Crystal  Symmetry  System  Functional  Result
Cd2Sb3I  C2/c  -  r2SCAN+rVV10  rigidity modulus 16 GPa; modulus of elasticity 41 GPa
Ba3Ag8  Immm  (114) surface  DFT-r2SCAN  r²SCAN adsorption energy of H2O -0.70 eV; r²SCAN adsorption energy of NH3 -0.65 eV; r²SCAN relative adsorption energy ΔΔE_ads(H2O − NH3) -0.040 eV
Nb3Pd7Te2  Immm  -  DFT-PBEsol  B_0 64 GPa
OsSi2  No. 64  He_i  DFT-r2SCAN  binding energy (BE) of one additional He atom -1.98 eV; lattice volume expansion due to a single helium interstitial 3.5 Å^3; ΔM_tot of the cell on adding one He atom 0.00 μB
LaCo3Ga4(102) slab  No. 123  -  DFT-r2SCAN  WF 3.95 eV
LiMgPO4  No. 146  -  a hybrid's calculation of manganese's light (HSE06 ΔSCF on r2SCAN+U's structure, scaled to measurement)  Mn²⁺ emission energy 2.35 eV
gahnite (ZnAl2O4)  -  -  DFT-HSE06  HSE06 conduction-band complexity factor 1; HSE06 conduction-band effective mass in the light-mass direction 0.38 m0; effective mass m* of electrons along the axis of largest mass from the HSE06 hybrid functional 0.38 m0; assured Fermi surface complexity factor for electrons from HSE06 1; assured HSE06 electron DOS effective mass 0.37 m0; minimum direct CB1–CB2 splitting near the CBM (HSE06, up to 5 eV) 3.40 eV
TiNi2Cu  P63/mmc  -  DFT-r2SCAN  formation energy 0.01 eV atom⁻¹